When PbFCl-type BaBrF is calculated with r²SCAN+rVV10, the calculated band gap is 5.3 eV. Experimentally, it has an optical gap of 7.6 eV (excitation spectrum threshold).

We ran hybrid DFT (HSE06) on HoWO4Cl in C2/m (remark: 4f levels left out) and found that its calculated band gap is 4.6 eV.

When Hf3Nb2Ga3 in P63/mcm is calculated with DFT (r2SCAN), the calculated band gap is 0.0 eV.

When PbFCl-type CaBrF in P4/nmm, no. 129 is calculated with r²SCAN+rVV10, the calculated band gap is 5.7 eV.

We ran hybrid DFT (HSE06) on CsNaS2 in P63/mmc, no. 194 and found that its calculated band gap is 2.0 eV.

When Rb4CdO3 in R3c, no. 161 is calculated with DFT (r2SCAN), the calculated band gap is 1.8 eV.

When OsZn2H6 in P21/c is calculated with hybrid DFT (HSE06), the calculated band gap is 3.0 eV.

When NdNiAl in Pnma, no. 62 is calculated with DFT (PBEsol) (remark: 4f levels left out), the calculated band gap is 0.0 eV.

When BiSbBr4Cl2 in C2 is calculated with optB86b-vdW, the calculated band gap is 2.4 eV.

When KNaO in P4/nmm, no. 129 is calculated with DFT (r2SCAN), the calculated band gap is 3.0 eV.

We ran hybrid DFT (HSE06) on YCl3 in Cmcm, no. 63 and found that its calculated band gap is 4.8 eV.

We ran DFT (r2SCAN) on La3Au4Ge4 in P-4m2, no. 115 and found that its calculated band gap is 0.0 eV.

When NaPbIO6 in P312, no. 149 is calculated with HSE06+D3, the calculated band gap is 3.2 eV.

When TaPt in Cmcm, no. 63 is calculated with DFT (PBE), the calculated band gap is 0.0 eV. In experiments on TaPt (phase not stated), the band gap is 0 eV (a metal, no gap).

When Cs3As2Cl9 in P-3m1, no. 164 is calculated with hybrid DFT (HSE06), the calculated band gap is 3.2 eV.

We ran hybrid DFT (HSE06) on KAgF2 in R-3m, no. 166 and found that its calculated band gap is 3.7 eV.

We ran DFT (PBE) on LuIr3 in Pm-3m, no. 221 and found that its calculated band gap is 0.0 eV. In experiments on LuIr3 (phase not stated), the band gap is 0 eV (a metal, no gap).

When Li2MgS2 in P-3m1, no. 164 is calculated with r²SCAN+rVV10, the calculated band gap is 4.1 eV.

When La2O2Se in I4/mmm, no. 139 is calculated with DFT (r2SCAN), the calculated band gap is 3.0 eV.

We ran hybrid DFT (HSE06) on chalcopyrite CuGaS2 and found that its calculated band gap is 2.1 eV. When it is measured, the band gap is 2.38 eV (chalcopyrite, 298 K).

When BaOsO5 in Cm is calculated with hybrid DFT (HSE06), the calculated band gap is 2.7 eV.

When NaCaLaCl6 in P3, no. 143 is calculated with hybrid DFT (HSE06), the calculated band gap is 6.1 eV.

When RbSiHSe in C2/m, no. 12 is calculated with hybrid DFT (HSE06), the calculated band gap is 1.5 eV.

We ran r²SCAN+rVV10 on BiMgAsTe4 in P21/m, no. 11 and found that its calculated band gap is 0.8 eV.